DFT results

rock-salt ScS (#225) | r2SCAN+rVV10 | volume: 17.6 Å³/atom [measured: volume 17.23 Å³/atom (diffraction)]
kesterite-type Cu2ZnSnS4, iodine at the sulfur position, 6.25% I-doped | r2SCAN | calculated gap between the highest occupied and lowest unoccupied levels: 0.000 eV
HfTi3Cr2Ir2 (I4mm) | r2SCAN | crystallographic density Dx: 11.34 g/cm^3 | average nearest-neighbor distance: 2.644 Å | length of lattice vector a: 4.349 Å | cell length c: 12.55 Å | Hf–neighbour distance averaged over the 14 closest atoms: 2.877 Å | Ti–neighbour distance averaged over the 14 closest atoms: 2.854 Å
ordered Hf0.5Ti1.5CAs (11-20) surface (#156), thickness t = 6.4 Å | HSE06 (remark: doubtful: it includes the strain energy of another functional's geometry) | specific surface energy: 2.14 J/m²
O3 Sn2 Zn1 (#59), neutral oxygen vacancy defect (next to 3 Sn and 1 Zn), cell size N_atoms = 24 | GW (G0W0@r2SCAN) | calculated widest DOS gap near the Fermi level EF: 0.869 eV | calculated gap between the highest occupied and lowest unoccupied levels: 0.869 eV
Fr1 H1 Po1 (010) surface (#38), thickness t = 6.2 Å | HISS | calculated min. direct gap: 1.191 eV
Fe3 Ga2 (10-11) surface (#166), thickness t = 13.5 Å | HSE12 | total magnetic moment per atom: 1.63 μ_B/atom
As4 Si2 Sn1 (#111) | r2SCAN+D3(BJ)-ATM | calculated gap between the highest occupied and lowest unoccupied levels: 0.061 eV
Al2 Pt1 Y1 Zn1 (100) surface (#107), thickness t = 12.2 Å | LDA | work function Φ: 4.41 eV
ordered CsCl0.75Br0.25 (100) surface (#139), thickness t = 7.0 Å | r2SCAN | E_vac − E_VBM: 5.78 eV
Pd5Ag2 (C2/c), (001) surface, 10.7 Å film | PET-OMat-S (machine-learned potential) | specific surface energy: 1.41 J/m²
Al1 Mo5 Pt1 Ti1 (#25), neutral molybdenum-on-platinum antisite defect, cell size N_atoms = 32 | r2SCAN | electronic DOS in a window of about ±0.4 eV centered on the Fermi energy: 0.863 states/eV per atom
Cu3 Ga4 Pd1 Y2 (#21), zinc at the gallium position (site 3 of 3), substituted fraction x = 1/12 | PET-OMat-S (machine-learned potential) | energy of substitution: 0.56 eV
Al4CO4 (Cmc21), Ta substituting for Al (site 3 of 3), 1 in 16 | M06-SX | calculated widest DOS gap near the Fermi level EF: 3.274 eV | calculated gap between the highest occupied and lowest unoccupied levels: 1.868 eV
Mg3CuAl3Ge2 (P31m), neutral Al vacancy, 27-atom cell | HSE06 | electronic DOS in a window of about ±0.4 eV centered on the Fermi energy: 0.224 states/eV per atom
B1 N1 Zr2 (#63) | r2SCAN | formation energy: -1.38 eV/atom